Calculated properties

With r²SCAN, we obtain for CsNb<sub>30</sub>C<sub>17</sub>O<sub>6</sub> in C2/m a formation energy from the elements of -1.0 eV atom⁻¹.
With r²SCAN+rVV10, we obtain for CsAsS3 in Cmce a volumetric mass density of 3.29 g/cm^3, an energy above the convex hull of competing phases of 7 meV/atom and an E<sub>coh</sub> per atom of 3.26 eV atom⁻¹.
Calculations on Ta4Pt4In3Ga in P-43m with r²SCAN+rVV10 yield a bulk modulus B of 185 GPa.
With an independent-particle absorption spectrum (r²SCAN, shifted to HSE06's gap), we obtain for B3AsP2 in Cmc21 (gap: HSE06, wavelength: 589, thickness: 500) a theoretical absorption onset relative to the band gap of 1.76 eV, an index of refraction at 589 nm of 3.06 and a 589 nm birefringence of 0.087.
Calculations on GaAlTe<sub>2</sub> in Cmc2<sub>1</sub> with r²SCAN+rVV10 yield an energy above the convex hull of competing phases of 13 meV/atom and an E<sub>coh</sub> per atom of 3.38 eV atom⁻¹.
Calculations on ZrAl<sub>4</sub>C<sub>4</sub> in P-3m1 with HSEsol yield a volume per atom of 12 Å³ per atom.
With r²SCAN, we obtain for ScWB<sub>2</sub> in Cmcm a volumetric mass density of 8.76 g/cm^3, an energy above the convex hull of competing phases of 169 meV/atom, an E<sub>coh</sub> per atom of 6.60 eV atom⁻¹ and a density of states at the Fermi level of 0.35 per eV per atom.
Calculations on the Rb<sub>7</sub>InTe<sub>4</sub>(0001) surface in R-3m with band alignment in G0W0 (on r²SCAN's bands) (remark: about 0.4 eV more on a face of like energy) yield an ionization energy (G0W0) of 3.53 eV and an electron affinity χ of the lowest-energy surface from G_0W_0 of 0.57 eV.
With r²SCAN+rVV10, against HSE06's band edges, we obtain for Ge substituting for As in wurtzite aluminum arsenide in P6<sub>3</sub>mc a dopant acceptor ionisation energy from the valence-band edge of 0.26 eV and a trap depth of the deepest defect level, relative to the nearest band edge of 0.26 eV.
With r²SCAN, we obtain for Th3Bi in P4/nmm a modulus of rigidity (G) of 28 GPa and a modulus of elasticity in tension of 72 GPa.
Experiment gives InVO4 (Cmcm) a volume of 13.53 Å³/atom (diffraction). With r²SCAN, we obtain for InVO<sub>4</sub> (indium vanadate) in P-1 a volume per atom of 11 Å³ per atom.
With r²SCANh, we obtain for PbY<sub>5</sub>Al<sub>12</sub>N<sub>18</sub> in Pm (non-spin-polarized) a volume per atom of 12 Å³ per atom.
With r²SCAN, we obtain for MnCoPd<sub>2</sub> in Fm-3m a volumetric mass density of 9.48 g/cm^3, an energy above the convex hull of competing phases of 134 meV/atom, an E<sub>coh</sub> per atom of 4.25 eV atom⁻¹ and a density of states at the Fermi level of 0.29 per eV per atom.
Calculations on Li<sub>3</sub>GeSe<sub>3</sub> in R-3 with HSE yield a theoretical lowest direct bandgap of 2.60 eV and a theoretical band gap including spin-orbit coupling of 2.57 eV.
With r²SCAN+rVV10, we obtain for GeSi<sub>5</sub>C<sub>6</sub> in P31m a bulk modulus B of 224 GPa.
With r²SCAN, we obtain for Ni<sub>2</sub>ZnSi in Fm-3m a modulus of rigidity (G) of 54 GPa and a modulus of elasticity in tension of 148 GPa.
Calculations on K<sub>2</sub>NiCu<sub>4</sub>F<sub>2</sub> in P4/nmm with r²SCAN yield a modulus of rigidity (G) of 18 GPa and a modulus of elasticity in tension of 47 GPa.
With r²SCAN, we obtain for ThTeS in Pnma a formation energy from the elements of -2.0 eV atom⁻¹.
Calculations on the Pb<sub>2</sub>Y<sub>15</sub>In<sub>15</sub>O<sub>48</sub>(100) surface in P1 with r²SCAN yield a surface energy σ of 1.3 J m-2.
Experimentally, ScP (Fm-3m) has a density of 3.28 g/cm³ (X-ray) and a cohesive energy of 1062 kJ/mol, or 5.503 eV per atom (heats of formation). With r²SCAN, we obtain for rock-salt ScP in Fm-3m a volumetric mass density of 3.35 g/cm^3, an E<sub>coh</sub> per atom of 5.40 eV atom⁻¹ and a density of states at the Fermi level of 0.103 per eV per atom.
With r²SCAN+U, we obtain for Co<sub>8</sub>OsO<sub>4</sub>(SO<sub>4</sub>)<sub>7</sub> in Pm a Debye sound velocity of 3.46 km s⁻¹, a highest acoustic velocity v<sub>max</sub> over all propagation directions of 7.00 km s⁻¹, a speed of the slowest acoustic mode in its slowest direction of 2.87 km s⁻¹, a polycrystalline acoustic impedance of 23.8 MRayl and a Cahill minimum thermal conductivity κ<sub>min</sub> at room temperature of 1.12 W/m-K.
Calculations on LiCu2AsS4 in I-4 with HSE yield a theoretical lowest direct bandgap of 1.91 eV, a theoretical band gap including spin-orbit coupling of 1.70 eV, a volumetric mass density of 3.71 g/cm^3 and an energy above the convex hull of competing phases of 17 meV/atom.
With r²SCAN+rVV10, we obtain for InTa<sub>3</sub>Se<sub>6</sub> in P-62m a formation energy from the elements of -0.8 eV atom⁻¹.
With HSE, we obtain for CdIn<sub>2</sub>Sn<sub>2</sub>Se<sub>2</sub>S<sub>6</sub> in Imm2 a theoretical band-gap energy of 1.6 eV.